η-diiron carbide, FM ordering by MS2 → magnetic moment 1.16 μB per atom; vs experiment: Fe2C (ε): saturation moment per atom = 1.15 μB
Fe5Co3 in C2/m, +2.4% biaxial strain in the (001) plane by DFT (PBEsol) → lattice constant a 4.973 Å, lattice constant b 8.100 Å, lattice constant c 4.541 Å, density 8.389 g/cm³, mean distance to the nearest neighbour 2.405 Å, shortest distance from Fe to its first shell of neighbours 2.403 Å
AgCuS in Cmcm, -1.5% biaxial strain in the (001) plane by DFT (PBEsol) (remark: doubtful: it relaxed to a cell whose proportions differ from the given one's by over 8%) → energy relative to the unstrained cell 3.988 meV/atom, mean in-plane stress, positive in tension -2.614 GPa
Hg3Se2Te in P63mc, on the lattice of Cd3Se2Te by mBJ → calculated band gap 0.00 eV
HfVCN in R3m by MACE-MPA-0 (machine-learned potential) → bulk modulus 245 GPa
Mo2S3Se, freestanding sheet, biaxial in-plane strain ε = +0.5% by hybrid DFT (HSE06) → calculated band gap 2.08 eV
ZrO2 in P42/nmc, at 2 GPa by GW (G₀W₀@PBE) → calculated smallest direct gap 5.618 eV; vs experiment: ZrO2 (tetragonal, P42/nmc): smallest direct gap = 5.87 eV (film, nanostructure, 5 nm layers in Al2O3 nanolaminate, Al2O3 absorption subtracted, optical transmission and reflection)
cubic perovskite NbSrO3 in #221 by PBE+U → density of states within about 0.2 eV of the Fermi level 0.250 states/eV per atom
Pd6LiNa in #12, (001)-plane biaxial strain: +1% by PET-OMat-S (machine-learned potential) → energy relative to the unstrained cell 1.120 meV/atom, mean in-plane stress, positive in tension 1.187 GPa
Ni3Cu3Sn2 in Pm by DFT (PBE) → lattice constant a 5.363 Å, lattice constant b 4.318 Å, lattice constant c 5.409 Å, density 9.147 g/cm³, mean distance to the nearest neighbour 2.579 Å, β of the conventional cell 118.9 °
gamma-GaSe in R3m, +2% biaxial strain in the (0001) plane, other dimensions held by PBE+D3(BJ) (remark: without LO-TO splitting) → highest zone-center phonon 300 cm⁻¹; vs experiment: unstrained GaSe (γ, R3m): highest zone-centre phonon = 307.4 cm⁻¹ (single crystal, 298 K, A1 mode, Raman scattering)
BiFeO3 (bismuth iron oxide) in #160, under an applied pressure of 2.5 GPa by PET-OMat-S (machine-learned potential) → volume 13.1 Å³ per atom; vs experiment: BiFeO3 (R3c) at ambient pressure: volume = 12.40 Å³/atom (10 K, diffraction)
zinc-blende mercury monoxide by PBE0 (remark: doubtful: the k-mesh, or the interpolation on it, may be too coarse) → calculated smallest direct gap 0.520 eV
NiCs2O2 in #139, fixed Rb2NiO2 cell by DFT (PBE) → largest spin moment on one atom 1.101 μB
heazlewoodite-type nickel subselenide, (0001)-plane biaxial strain: -1.5% by CHGNet 0.3.0 (machine-learned potential) → energy relative to the unstrained cell 2.563 meV/atom, mean in-plane stress, positive in tension -1.744 GPa
L12 Pt3Fe in Pm-3m by LAK (remark: not the ground state) → calculated band gap 0.00 eV